Simulation summary

| crystal | symmetry | system | theory | remark | result | experimental value |
|---|---|---|---|---|---|---|
| Ni2Mo3O8 | P63mc | - | BLYP | - | spin moment of Ni 1.48 μB | ordered moment = 1.1 μB (hexagonal, polar honeycomb M2Mo3O8 type, single crystal, for Ni, 2 K, single-crystal neutron diffraction) |
| monoclinic MnWO4 | P2/c | - | RPBE | - | bulk modulus 96 GPa | bulk modulus = 131 GPa (single crystal, high-pressure single-crystal diffraction of Macavei and Schulz) |
| rock-salt RbI | - | - | PBE+D3 | - | elastic constant C33 29.5 GPa; elastic constant C44 2.5 GPa; elastic constant C66 2.5 GPa | C44 = 2.78 GPa (cubic, single crystal, 300 K) |
| hexagonal Sc5Ga3 | P63/mcm | - | optB86b-vdW | - | volume 20.6 Å³ per atom | - |
| monticellite (CaMgSiO4) | - | - | HSE06 | - | calculated band gap 6.52 eV | - |
| rhombohedral LiSn2As2 | R-3m | - | r2SCAN | - | volume 23.8 Å³ per atom | - |
| vysotskite (PdS) | P42/m | - | OFR2 | - | lattice constant a 6.438 Å; lattice constant c 6.616 Å | a = 6.43, c = 6.63 Å (tetragonal) |
| pyrite-type RuS2 | - | - | OFR2 | - | volume 14.8 Å³ per atom | volume = 14.72 Å³/atom (diffraction) |
| B6P | R-3m | - | optB88-vdW | - | longitudinal speed of sound 13.2 km/s; transverse speed of sound 8.60 km/s; Debye temperature 1361 K | Debye temperature = 1160 K (boron carbide type, from elastic constants, sound velocities) |
| Rb2CO3 | P21/c | - | PBE0 | - | lattice constant a 5.903 Å; lattice constant b 10.058 Å; lattice constant c 7.620 Å; cell angle β 95.91 degrees | - |
| orthorhombic MoBr3 | Pmmn | - | PBE+D3 | - | volume 28.3 Å³ per atom | volume = 28.53 Å³/atom (diffraction) |
| erbium aluminum garnet (Er3Al5O12) | - | - | r2SCAN+D3 | - | volume 10.5 Å³ per atom | volume = 10.72 Å³/atom (102 K, diffraction) |
| BaFeSi4O10 | P4/ncc | - | PBE+D3 | D3 may have made this false | spin moment of Fe 3.31 μB | - |
| spinel CdCr2Se4 | Fd-3m | - | RPBE | - | elastic constant C33 81.2 GPa; elastic constant C44 31.8 GPa; elastic constant C66 31.8 GPa | - |
| cubic KF | Fm-3m | - | r2SCAN0 | - | calculated least direct gap 9.49 eV | band gap = 10.9 eV (rocksalt, 80 K, direct, Γ15(3/2)-Γ1 interband threshold, optical absorption) |
| cubic Tl3VS4 | I-43m | - | optB88-vdW | - | formation energy -0.70 eV per atom | - |
| α-BiTaO4 | - | r²SCAN-relaxed geometry | DD-r2SCANH with spin-orbit coupling | - | calculated band gap 4.72 eV | BiTaO4 (P-1): band gap = 3.06 eV (powder, UV-vis diffuse reflectance) |
| hcp Zn | P63/mmc | - | B3LYP | the same as without the splitting, since it has no polar mode | highest phonon at Γ with LO-TO splitting 88.0 cm⁻¹ | - |
| 1T-ZrS2 | P-3m1 | on the r2SCAN+rVV10 structure | DD-RSH-CAM with spin-orbit coupling | - | calculated band gap 1.84 eV | band gap = 1.68 eV (n-type) |
| antiperovskite MgNi3C | - | - | BEEF-vdW | - | volume 11.3 Å³ per atom | - |
| monoclinic Nd2Ti2O7 | P21 | - | r2SCAN | - | volume 12.4 Å³ per atom | volume = 12.25 Å³/atom (diffraction) |
| PbB4O7 | Pmn21 | - | rVV10 | - | formation energy -2.36 eV per atom | formation enthalpy = -2858 kJ/mol, or -2.468 eV/atom (298 K) |
| cubic Mo | Im-3m | - | rVV10 | - | net magnetic moment 0.00 μB per atom | - |
| monoclinic Ba(IO3)2·H2O | C2/c | - | r2SCAN+D3 | - | calculated least direct gap 4.27 eV | - |